Computed values

| crystal | symmetry | case | observed | theory | remark | result |
|---|---|---|---|---|---|---|
| TiCoSi | Pnma, No. 62 | -1% axial strain in the [100] direction | - | DFT (r2SCAN) | - | density of states within about 0.4 eV of the Fermi energy 0.718 states/eV per atom; elastic strain energy 1.214 meV/atom; stress along the uniaxial loading direction (positive for tension) -2.616 GPa |
| ordered Sn0.75Ge0.25Se | R3m, No. 160 | -0.5% axial strain in the [0001] direction | - | DFT (LDA) | - | mean atomic volume 25 A^3/atom |
| C10H8BrNO2S | P-1, No. 2 | - | - | DFT (r2SCAN) | - | computed E_g^dir 4.018 eV |
| ZrSe2 | R-3m, No. 166 | - | - | r2SCAN+D3(BJ) | - | mean atomic volume 26 A^3/atom |
| NbMoAl6 | P4/mmm | - | - | DFT (PBEsol) | - | computed VBM–CBM gap 0.0 eV |
| Sc2Ni2Zn | Immm, No. 71 | pressure: 2 GPa | - | DFT (r2SCAN) | - | first-shell Ni bond distance (max.) 2.790 Å; volume change -1.694 % |
| Mn4PdAl5 | P4/mmm, No. 123 | - | - | DFT (LDA) | - | net spin moment 0.8 μB per atom |
| HfTi3Si2Ge2 | Pm | +1% uniaxial strain along [001] | - | PET-MAD-S 1.6 (machine-learned potential) | - | elastic strain energy 0.796 meV/atom; stress along the uniaxial loading direction (positive for tension) 1.595 GPa |
| C4H2N2O4 | P21/c | at 3 GPa | - | r2SCAN+D3(BJ) | - | lowest ω_opt(Γ) (< 0 if imaginary) 100.6 cm⁻¹ |
| Co2C | Pbcn | - | Co2C (Pnnm): volume = 9.38 Å³/atom (diffraction) | DFT (PBEsol) | - | mean atomic volume 9 A^3/atom |
| Pb2Te3 | C2/c | - | - | DFT (PBEsol) | - | reciprocal of the direction-averaged inverse hole effective mass 0.183 m0 |
| W3VS8 | P-6m2, No. 187 | - | - | DFT (LDA) | - | net spin moment 0.0 μB per atom |
| LaNiCoSn2 | P4/nmm, No. 129 | - | - | PET-OMat-S (machine-learned potential) | without LO-TO splitting | highest-frequency Γ mode without LO–TO splitting 218 cm⁻¹ |
| KO3I | P21/m, No. 11 | - | KO3I (P1): volume = 17.78 Å³/atom (diffraction) | DFT (r2SCAN) | - | mean atomic volume 19 A^3/atom |
| Co5Al | P4/mmm, No. 123 | - | - | PET-OMat-S (machine-learned potential) | - | mean atomic volume 11 A^3/atom |
| PtCu3 | P4/nmm | -1.2% biaxial strain in the (001) plane | - | PET-MAD-S 1.6 (machine-learned potential) | - | elastic strain energy 1.296 meV/atom; mean in-plane stress (negative in compression) -1.466 GPa |
| Co3CuAl4 | P3m1, No. 156 | cell parameters taken from Co3CuIn4 | - | hybrid DFT (HSE06) | - | computed VBM–CBM gap 0.0 eV |
| Au8Al | C2/m, No. 12 | - | - | DFT (r2SCAN) | - | reflectance R at λ = 589 nm 71.42 %; refractive index n (λ = 589 nm) 0.905; optical extinction coefficient at a wavelength of 589 nm 3.005; refractive index n (λ = 193 nm) 1.666; optical extinction coefficient at a wavelength of 193 nm 1.400 |
| ordered Zr0.75Ti0.25O2 | P-43m, No. 215 | - | - | DFT (PBEsol) | - | Hill-averaged Poisson ratio 0.393; speed of sound (longitudinal, polycrystalline) 7.150 km s⁻¹; transverse elastic wave velocity in the polycrystal 3.002 km s⁻¹; Θ_D (elastic) 457.6 K |
| MnPd8 | I4/mmm, No. 139 | - | - | HSE12 | - | net spin moment 0.8 μB per atom |
| C2H8N2 | P21/c, No. 14 | - | volume = 7.22 Å³/atom (296 K, diffraction) | PET-OMAD-S+D3(BJ) (machine-learned potential) | - | mean atomic volume 7 A^3/atom |
| Sc2InS | R3m | - | - | optB88-vdW | - | density of states within about 0.2 eV of the Fermi energy 0.599 states/eV per atom; Fermi-surface average of v_F 3.389 10⁵ m/s |
| hexagonal LiO | P63/mmc | -1.5% biaxial strain in the (10-10) plane | unstrained LiO (P63/mmc): volume = 8.37 Å³/atom (diffraction) | DFT (r2SCAN) | - | mean atomic volume 8 A^3/atom |
| Mn3Co4Pb | P4/mmm, No. 123 | cell parameters taken from Mn3Co4Ge | - | DFT (r2SCAN) | - | computed VBM–CBM gap 0.0 eV |